Calculated properties

MACE-MPA-0 (machine-learned potential) gives TaZr3SnO10 in R3m a bulk modulus B_0 of 183 GPa.
PBEsol gives GaTlF6 in No. 148 (on the lattice of InGaF6) a bulk modulus B_0 of 34 GPa.
PBEsol gives Ru2Sc4Li in No. 166 a bulk modulus B_0 of 95 GPa.
PET-MAD-S 1.6 (machine-learned potential) predicts that ordered Ga0.8Al0.2P0.6Sb0.4 in No. 44 has a bulk modulus B_0 of 66 GPa.
PBEsol predicts that Ni3RuY4 in No. 139 (I4/mmm order with 50% unlike pairs) has a bulk modulus B_0 of 101 GPa.
MACE-MPA-0 (machine-learned potential) gives Co3Pt2Mn in No. 12 a bulk modulus B_0 of 195 GPa.
HISS+SOC gives ordered CdHf0.5Zr0.5N2 in No. 10 a bulk modulus B_0 of 206 GPa.
PBEsol gives V2MgS4 in No. 44 (at 4 GPa) a bulk modulus B_0 of 109 GPa.
MACE-MPA-0 (machine-learned potential) predicts that Ge2SnO4 in No. 12 has a bulk modulus B_0 of 58 GPa.
PET-OMat-S (machine-learned potential) gives CoCrW in No. 74 a bulk modulus B_0 of 257 GPa.
r²SCAN+D3(BJ) gives Rn in No. 225 a bulk modulus B_0 of 3 GPa.
HSE06 gives ordered Ba0.75Ca0.25Te in No. 123 a bulk modulus B_0 of 32 GPa.
PET-OMat-S (machine-learned potential) gives CeIrAl4Sn2 in P4/mmm a bulk modulus B_0 of 75 GPa.
PBEsol gives Pt2Co3Mo3 in No. 25 a bulk modulus B_0 of 258 GPa.
PBEsol gives NpTe in Fm-3m a bulk modulus B_0 of 69 GPa. In the lab, it shows a bulk modulus of 62 GPa.
PBEsol predicts that MnGa2BiO8 in Cmmm has a bulk modulus B_0 of 189 GPa.
MACE-MPA-0 (machine-learned potential) predicts that Cd2GeSe4 in I-42m has a bulk modulus B_0 of 25 GPa.
PET-MAD-S 1.6 (machine-learned potential) predicts that Mg4Pd2GaAl in P-6 has a bulk modulus B_0 of 80 GPa.
MACE-MPA-0 (machine-learned potential) gives Ru2Pt7 in P-31m a bulk modulus B_0 of 275 GPa.
PET-OMat-S (machine-learned potential) predicts that CoAlNbTi3 in No. 38 has a bulk modulus B_0 of 123 GPa.
PET-OMat-S (machine-learned potential) predicts that ScTi3P2 in I4mm has a bulk modulus B_0 of 128 GPa.
SevenNet-0 (machine-learned potential) gives Co2IrNb in No. 38 a bulk modulus B_0 of 217 GPa.
MACE-MPA-0 (machine-learned potential) gives FeCu4Si2S7 in No. 5 (remark: not the ground state) a bulk modulus B_0 of 76 GPa.
PET-OMat-S (machine-learned potential) gives GaNi2Mo in No. 123 a bulk modulus B_0 of 190 GPa.
PBEsol predicts that Co2TaMg in No. 225 has a bulk modulus B_0 of 181 GPa.
PET-OMAD-S (machine-learned potential) predicts that Ir2VTiY in No. 119 has a bulk modulus B_0 of 160 GPa.
PET-MAD-S 1.6 (machine-learned potential) predicts that GaInMg5Ca in No. 15 (on the lattice of CaMg5AlGa) has a bulk modulus B_0 of 42 GPa.
PET-MAD-S 1.6+D3(BJ) (machine-learned potential) predicts that Y2H2FBr3 in No. 156 has a bulk modulus B_0 of 35 GPa.
SevenNet-0 (machine-learned potential) predicts that MoFe3Nb2 in No. 166 has a bulk modulus B_0 of 175 GPa.
r2SCAN predicts that Nb5Se4 in No. 87 (on the lattice of Hf5Se4) has a bulk modulus B_0 of 47 GPa.
PET-MAD-S 1.6 (machine-learned potential) gives AgSrAs in No. 187 a bulk modulus B_0 of 52 GPa.
PET-OMat-S (machine-learned potential) gives CoRhTiGe in No. 160 a bulk modulus B_0 of 185 GPa.